{"formula": "ordered Cd0.5Hg0.5S0.5Se0.5", "sg": "Cm", "case": "Br(S) defect (site 1 of 4), 1 in 8", "xc": "vdW-DF-cx", "remark": "doubtful: it includes the strain energy of another functional's geometry", "ΔE_sub [eV]": 0.1}
{"formula": "MgPbS2", "sg": "R-3m", "xc": "DFT (PBEsol)", "hole effective mass mh* harmonically averaged over directions [mₑ]": 0.324, "arithmetic mean of the Voigt and Reuss shear moduli [GPa]": 35.69, "polycrystalline Young's modulus (Hill) [GPa]": 91.12, "elastic stiffness c11 [GPa]": 106.5, "elastic stiffness c12 [GPa]": 42.24}
{"formula": "alpha′-AlH3", "case": "Ge(Al) defect (site 1 of 2), 1 in 18", "xc": "TASK", "theoretical largest energy gap near the Fermi level [eV]": 3.343, "theoretical energy gap between occupied and unoccupied states [eV]": 0.000, "experiment": "undoped AlH3 (R-3c): optical gap = 3.72 eV (powder, UV-vis diffuse reflectance absorption edge)"}
{"formula": "Mn7InN2", "sg": "P4/mmm", "case": "neutral N vacancy, 40-atom cell, from the pure elements", "xc": "HSE06 hybrid DFT", "remark": "doubtful: it includes the strain energy of another functional's geometry", "formation enthalpy [eV]": 1.1}
{"formula": "V2GaC", "sg": "P6_3/mmc", "case": "Au(V) defect, 1 in 16", "xc": "HSE06 hybrid DFT", "density of states within about 0.4 eV of the Fermi energy [states/eV per atom]": 0.440}
{"formula": "SrRuFeGe2", "sg": "I-4m2", "case": "(100) facet, 6.1 Å film", "xc": "r2SCAN meta-GGA", "magnetic moment [μ_B/atom]": 0.6}
{"formula": "Ta3WSe8", "sg": "Cm", "case": "isolated sheet, 1 layer", "xc": "HSE06+D3(BJ)", "electron work function [eV]": 5.5}
{"formula": "MoBiO4", "sg": "Pnc2", "case": "(010) facet, 8.1 Å film", "xc": "HSE06 hybrid DFT", "magnetic moment [μ_B/atom]": 0.2}
{"formula": "Ti2RhC", "sg": "R-3m", "xc": "DFT (PBEsol)", "density of states within about 0.4 eV of the Fermi energy [states/eV per atom]": 0.664}
{"formula": "Zn2Lu2AlGaSe2Te6", "sg": "P1", "xc": "r2SCAN meta-GGA", "hole effective mass mh* harmonically averaged over directions [mₑ]": 0.786, "E_mix (ref. ZnLuAlSeTe3 and ZnLuGaSeTe3, both P1) [meV per atom]": -0.020}
{"formula": "InGa7TeSe7", "sg": "P1", "case": "neutral Se vacancy (site 5 of 7), 32-atom cell", "xc": "r2SCAN0", "theoretical largest energy gap near the Fermi level [eV]": 1.400, "theoretical energy gap between occupied and unoccupied states [eV]": 1.400}
{"formula": "fluorite-type NiSi2", "case": "(311) facet, 19.5 Å film", "xc": "HSE06 hybrid DFT", "remark": "doubtful: it includes the strain energy of another functional's geometry", "surface energy σ [J m-2]": 1.3}
{"formula": "Ag2InGaTe4", "sg": "I-42m", "case": "(100) surface, 6.3 Å film", "xc": "DFT (PBEsol)", "E_vac − E_CBM [eV]": 3.9}
{"formula": "BAl3N2As2", "sg": "Cm", "xc": "rMS-RPBEl", "theoretical band-gap energy [eV]": 0.0}
{"formula": "Sc2Co2Si", "sg": "Immm", "case": "(100) facet, 3.8 Å film", "xc": "TM", "density of states within about 0.2 eV of the Fermi energy [states/eV per atom]": 0.847}
{"formula": "PtGaSi", "sg": "P4/nmm", "xc": "DFT (PBEsol)", "bulk elastic modulus [GPa]": 145}